First-principles data

HSE06 gives MgLaAgIn (F-43m) a density of states within about 0.4 eV of the Fermi energy of 0.348 states/eV per atom.

HSE06 predicts that a (001)-cut slab of CrRh2 (about 11 Å thick, with vanadium in place of the outermost chromium) has a workfunction of 5.07 eV.

HSE06 gives a neutral Cu vacancy in Pd2CuSn (P4/mmm) (32-atom cell, from the pure elements) (remark: doubtful: it includes the strain energy of another functional's geometry) a formation energy E_f of 0.63 eV.

PBEsol predicts that the Co2Ni(110) surface (I4/mmm) (thickness t = 6.9 Å) has an average nearest-neighbour interatomic distance of 2.377 Å, a height difference between the highest and lowest nuclei in the film of 5.093 Å and a shortest interatomic distance of 2.364 Å.

PBEsol gives the NaAlPo2(101) surface (I4/mcm) (thickness t = 5.3 Å) a surface energy γ of 0.18 J/m2.

HSE06+D3(BJ) predicts that a neutral S antisite on the Ga site (S_Ga) (next to 1 In and 3 S) in In6Ga2Se7S (P3m1) (48-atom cell, μi = μi(pure element)) (remark: doubtful: it includes the strain energy of another functional's geometry) has a formation energy E_f of 2.00 eV.

HSE06 predicts that Ti2RhNiSb2 (R3m) has a density of states within about 0.2 eV of the Fermi energy of 0.484 states/eV per atom.

PET-MAD-S 1.6 (machine-learned potential) gives the Sn4PSe3(100) surface (I4/mmm) (thickness t = 11.6 Å) a surface energy γ of 0.24 J/m2.

PBEsol gives NbO-type molybdenum mononitride a cell volume per atom of 11.2 A^3/atom. In the lab, MoN (P63mc) shows a volume of 10.01 Å³/atom (diffraction).

r2SCAN+SOC predicts that Ca substituting for Y in YGa5Al (P4/mmm) (16.7% Ca) (remark: doubtful: the k-mesh, or the interpolation on it, may be too coarse) has a density of states within about 0.4 eV of the Fermi energy of 0.324 states/eV per atom.

r2SCAN gives ScZrSe (P4/nmm) a density of states within about 0.2 eV of the Fermi energy of 0.916 states/eV per atom.

LDA predicts that the Ca3Al2Si2(010) surface (Immm) (thickness t = 8.9 Å) has a workfunction of 3.17 eV.

HSE06+D3 gives SnTeS4 (P2/m) a cell volume per atom of 24.2 A^3/atom.

HSE06 predicts that a substitutional Bi impurity at the Se site (Bi_Se) in a sheet of NbWS3Se (1 out of 6) has a density of states within about 0.4 eV of the Fermi energy of 0.271 states/eV per atom.

r2SCAN predicts that the Pd8Cu2In(001) surface (C2/m) (thickness t = 11.8 Å) has an average nearest-neighbour interatomic distance of 2.642 Å, a height difference between the highest and lowest nuclei in the film of 11.17 Å and a shortest interatomic distance of 2.554 Å.

r2SCAN+D3(BJ) predicts that the YAgSSe(0001) surface (R-3m) (thickness t = 10.9 Å) has an electron affinity (EA) of 4.39 eV.